Simulation summary

When WSeS (tungsten sulfoselenide) [C2/m, #12] (ordering with C2/m symmetry, 55% of pairs unlike) is calculated with HSE06+D3, the calculated bandgap energy is 1.6 eV. In experiments on WSeS (P3m1), the optical gap is 1.9 eV (film, 1 layer, 0 K, photoluminescence).

When In4Ir [Im-3m, #229] is calculated with optB88-vdW, the cell volume per atom is 26 Å^3/atom.

We ran PBEsol+U+SOC on C4H12CuN2O4 [P21/c, #14] (pressurized to 0.5 GPa) (remark: doubtful) and found that its electron effective mass is 4.92 m0.

When Mg2S2Se3Zn3 [Imm2, #44] is calculated with optB88-vdW, the calculated bandgap energy is 1.8 eV.

When Mo9Ta2Ti [Immm, #71] is calculated with HSE06, the formation enthalpy is -0.1 eV atom⁻¹.

We ran HSE06 on Y2Rh6Al3B [P-6m2] and found that its mean density of states in a window of roughly ±0.4 eV centred on EF is 0.304 states/eV per atom.

When Al4AsN2P [P3m1, #156] (pressurized to 10 GPa) is calculated with PBEsol, the mean density of states in a window of roughly ±0.2 eV centred on EF is 0.213 states/eV per atom.

When YMn2Co2 [I4/mmm] (+1% biaxial strain in the (110) plane, other dimensions held) is calculated with r2SCAN (remark: doubtful), the net magnetization is 0.0 μB per atom.

When MoN [Pnma] is calculated with MACE-MPA-0 (machine-learned potential), the cell volume per atom is 10 Å^3/atom. Measurements on MoN (P63mc) find a volume of 10.01 Å³/atom (diffraction).

When InLaSe2 [R3m, #160] is calculated with r2SCAN, the formation enthalpy is -1.5 eV atom⁻¹.

When Ir4MgSc [F-43m, #216] is calculated with SCAN+rVV10, the mean density of states in a window of roughly ±0.2 eV centred on EF is 0.868 states/eV per atom.

We ran LDA on BaCrS2 [P4/nmm] (spins up-down-up-down) and found that its largest atomic spin magnetic moment is 2.867 μ_B and its energy relative to the ferromagnetically initialized state is -36.90 meV per Cr atom.

When GeInNaS4 [I-4, #82] is calculated with TASK, the electron effective mass is 0.82 m0.

We ran r²SCAN+D3(BJ) on C20H16Br2 [P-1, #2] (remark: doubtful: the cell isn't fully relaxed) and found that its cell volume per atom is 10 Å^3/atom. Experiment gives C20H16Br2 (P-1) a volume of 10.60 Å³/atom (133 K, diffraction).

We ran PET-MAD-S 1.6 (machine-learned potential) on ordered Ga0.5Al0.5N [Cm, #8] ((001) in-plane biaxial strain of -0.8%) and found that its E(ε) − E(0) is 1.638 meV per atom and its mean in-plane normal stress in the tension-positive convention is -3.081 GPa.

When Zr6MnSn2 [P-62m] is calculated with PBEsol, the formation enthalpy is -0.4 eV atom⁻¹.

We ran PBEsol on Al3NiY [Pnma, #62] (ε_[010] = +0.75%, uniaxial) and found that its mean density of states in a window of roughly ±0.4 eV centred on EF is 0.451 states/eV per atom, its E(ε) − E(0) is 0.471 meV per atom and its uniaxial stress (tension positive) is 1.230 GPa.

When C8Nb3Si5 [P3m1, #156] (pressurized to 6 GPa) is calculated with TASK, the mean density of states in a window of roughly ±0.4 eV centred on EF is 0.302 states/eV per atom.

When Pb3Fe2O4Cl2 [I4/mmm] is calculated with LDA, the net magnetization is 0.6 μB per atom.

We ran evGW0@r²SCAN on BGa5InP7 [R3m, #160] and found that its calculated minimum direct energy gap is 0.882 eV.

We ran r²SCAN+D3(BJ) on Al2C6Cl10N2S4 [P-1, #2] (pressurized to 1 GPa) and found that its cell volume per atom is 20 Å^3/atom. When Al2C6Cl10N2S4 (P-1) at ambient pressure is measured, the volume is 22.63 Å³/atom (293 K, diffraction).

When Ir3NbV2 [P4/mmm, #123] is calculated with HSE06, the cell volume per atom is 14 Å^3/atom.

We ran WC on omega-phase titanium (ε_[0001] = +0.5%, uniaxial) (remark: doubtful: the average over energy may be far from the value at the Fermi level itself, and can even change the other way) and found that its mean density of states in a window of roughly ±0.2 eV centred on EF is 1.020 states/eV per atom.

When PtCo3 [Pm-3m] is calculated with PBEsol, the formation enthalpy is 0.0 eV atom⁻¹.

We ran EAM (force field) on PtNi8 [I4/mmm] and found that its cell volume per atom is 11 Å^3/atom.

When C7Ge8Sn [P3m1, #156] is calculated with r²SCAN+rVV10, the unit-cell edge length a is 3.128 Å, the c is 27.28 Å, the crystal density is 5.631 g/cc and the average nearest-neighbor distance ⟨dNN⟩ is 1.984 Å.

When AsFO [Cc, #9] (pressurized to 8 GPa) is calculated with TASK, the calculated minimum direct energy gap is 5.265 eV.

We ran CHGNet 0.3.0 (machine-learned potential) on RbTe [P-62m, #189] and found that its cell volume per atom is 49 Å^3/atom.

When MgSSeZn [P63mc, #186] is calculated with HSE06, the cell volume per atom is 23 Å^3/atom.

When C4H12Br4CuN2 [C2/c, #15] (pressurized to 3 GPa) is calculated with rVV10, the largest atomic spin magnetic moment is 0.425 μ_B.

When body-centered cubic vanadium ((111) in-plane biaxial strain of +1%) is calculated with r2SCAN, the calculated bandgap energy is 0.0 eV. When unstrained V (Im-3m) is measured, the band gap is 0 eV (a metal, no gap).

When MgHg3Se2Te2 [Cmm2] is calculated with r2SCAN, the unit-cell edge length a is 8.974 Å, the unit-cell parameter b is 8.982 Å, the c is 6.311 Å, the crystal density is 6.785 g/cc and the average nearest-neighbor distance ⟨dNN⟩ is 2.685 Å.